Calculated properties

Rh2O3(III)-type In2O3, +1.5% [100]/[001] shear strain by MACE-MPA-0 (machine-learned potential) → E_strain 0.643 meV per atom, shear stress component 1.057 GPa
ZrSiSe [P4/nmm] by HSE06 → computed VBM–CBM gap 0.00 eV
HfZr3O8 [C222] by PBEsol+U → computed VBM–CBM gap 3.95 eV
Ba2ScNbO6 [#25] by PBE (remark: doubtful: it includes the strain energy of another functional's geometry) → formation enthalpy -3.06 eV atom⁻¹
PbSnZr2O6 [#123] by PBE → computed VBM–CBM gap 2.04 eV
RbNiCl3 [P63/mmc], -0.75% biaxial strain in the (0001) plane by PBE (remark: doubtful) → directional harmonic mean hole mass ⟨1/mh*⟩⁻¹ 1.671 mₑ
HfSiO4 [#14] by PBEsol → V/N 9.9 A^3/atom [lab value: HfSiO4 (I41/amd): volume = 10.73 Å³/atom (diffraction)]
Co4Ni3Cu [Pmmm], -1.5% uniaxial strain along [010] by LDA → D(E) averaged from about 0.2 eV below to about 0.2 eV above EF 1.222 states/eV per atom, spin polarization near the Fermi level -72.50 %, highest spin moment of any atom 1.609 Bohr magnetons, E_strain 1.605 meV per atom, uniaxial stress σ (positive in tension) -3.083 GPa